Compound	Symmetry	Case	expt.	Functional	Remark	Result
Zn₅Se₂Te₃	F222	-	-	PBE	-	cell length a 6.014 Å; lattice constant b 6.014 Å; c lattice constant 29.94 Å
(010)-oriented MnP-type nickel monosilicide surface	Pnma	d_slab = 5.1 Å	-	PBE	-	γ_surf 1.79 J/m²
GeCr₂SiTe₆	R3	Sn substituting for Cr (site 1 of 2), 1 in every 6 substituted	-	PBEsol	doubtful: the moment doesn't fit the electron count, so bands are partly filled on this k-mesh	total spin moment ms of the cell 14.75 μB; maximum spin magnetic moment on a single atom 3.631 μB
MoSSe	C2/m	two-dimensional crystal, 1L	-	PBE+D3(BJ)	-	mean nearest-neighbor separation 2.442 Å; thickness t measured between outermost atomic centres 3.449 Å; cell length a 3.215 Å; lattice constant b 5.557 Å
Hf₂Zr₃N₅	C2/m	neutral vacancy on the N sublattice (next to 6 Hf), 30-atom supercell, elemental reference states	-	PET-OMAD-S (machine-learned potential)	-	formation energy E_f 3.50 eV
IrRhPt2O8	Immm	-	-	SCAN	-	density of electronic states g(E) within roughly 0.4 eV on either side of the Fermi level 0.375 states/eV per atom; electron spin polarization in an energy window around EF -2.02 %; maximum spin magnetic moment on a single atom 0.523 μB
CsBiF₆ (caesium hexafluorobismuthate)	R-3	-	a = 7.93, c = 8.274 Å (diffraction)	PBE	-	cell length a 8.248 Å; c lattice constant 8.469 Å; crystallographic density Dx 4.552 g/cm³; mean nearest-neighbor separation 2.184 Å; minimum distance between any two atoms 2.041 Å
(101)-oriented NiIn₂ surface	I4/mcm	d_slab = 8.4 Å	-	PBE	-	γ_surf 0.67 J/m²
Hg₅S₄Te	I-4m2	P substituting for Te, 1 in every 5 substituted	-	LAK	doubtful: the moment doesn't fit the electron count, so bands are partly filled on this k-mesh	total spin moment ms of the cell 0.750 μB; maximum spin magnetic moment on a single atom 0.092 μB
Ru₂Ni	P-3m1	Ag substituting for Ni, 11.1% Ag doping	-	PBEsol	-	cell length a 2.637 Å; c lattice constant 6.365 Å; average distance from the dopant site to its 12 nearest neighbors 2.680 Å; per-atom volume change ΔV/V0 1.593 %
(110)-oriented WAlAs surface	I4mm	d_slab = 4.6 Å	-	PBE	-	density of electronic states g(E) within roughly 0.2 eV on either side of the Fermi level 0.896 states/eV per atom
InGaAsSb	R3m	neutral Sb on the As site, 28-atom supercell, elemental reference states	-	SevenNet-l3i5+D3(BJ) (machine-learned potential)	-	formation energy E_f 0.42 eV